First-principles data

crystal, space group, system, functional, remark, result, expt.
NiCuAl2, P4/mmm, +2.4% biaxial strain in the (001) plane, PBEsol, without LO-TO splitting, ω_max(Γ) 382 1/cm, -
Sr3MgPtO6, R-3c, "+1.6% uniaxial strain along [1-100], other dimensions held", LDA, doubtful: the differences between the cells may be largely numerical noise or rounding, reciprocal of the direction-averaged inverse hole effective mass 1.713 m_e, -
Nd5Ni6In11, Cmmm, -, PBE, -, enthalpy of formation -0.42 eV per atom, -
SbScSe2Te, R3m, -, PET-OMAD-S+D3(BJ) (machine-learned potential), -, minimum optical phonon frequency ω_min at the Γ point (imaginary modes negative) 55.03 1/cm, -
WMoO6, P6/mmm, -, PBEsol, doubtful: the gap is so narrow that the bands may be inverted, electron band mass 0.22 m_e, -
ZnCdS2O8, Amm2, -, PBEsol+D3(BJ), doubtful, reciprocal of the direction-averaged inverse hole effective mass 2.774 m_e, -
W3MoS2Te6, Pm, -, vdW-DF-cx, -, calculated electronic band gap 0.00 eV, -
ZrAl3-type Pd3Tl, I4/mmm, +1% biaxial strain in the (110) plane, PBEsol, -, "E_strained − E_unstrained 2.023 meV/atom; average in-plane normal stress (+ tensile, − compressive) 2.022 GPa", -
Fe2V3NiO8, Cm, -, PBE+U, -, maximum local spin moment 4.240 μB, -
alpha-silicon nitride, -, "+2.4% uniaxial strain along [0001], other dimensions held", PET-OMat-S+D3(BJ) (machine-learned potential), -, E_strained − E_unstrained 8.041 meV/atom; σ_uniaxial (tensile > 0) 10.00 GPa, -
SbVSe4, P-6m2, -2% biaxial strain in the (0001) plane, LDA, -, net magnetic moment μ 0.14 μ_B/atom, -
In2SeS, P-3m1, -, PBE+D3(BJ), -, calculated electronic band gap 0.56 eV, -
YGaN2, P3m1, -2.4% biaxial strain in the (0001) plane, r2SCAN, -, mean electronic dielectric constant ε∞ 6.436, -
ceria (CeO2), Fm-3m, +1.5% biaxial strain in the (111) plane, CHGNet 0.3.0+D3(BJ) (machine-learned potential), -, volume per atom 13.5 A^3/atom, "unstrained CeO2 (Fm-3m): volume = 13.19 Å³/atom (295 K, diffraction)"
WTa3O8, Cmmm, -, r2SCAN, -, average DOS within approximately ±0.4 eV of the Fermi level 0.413 states/eV per atom, -
Ge2As2Te5, P-3m1, -, MS2, -, calculated smallest valence-to-conduction band gap at the same k-point 0.387 eV, -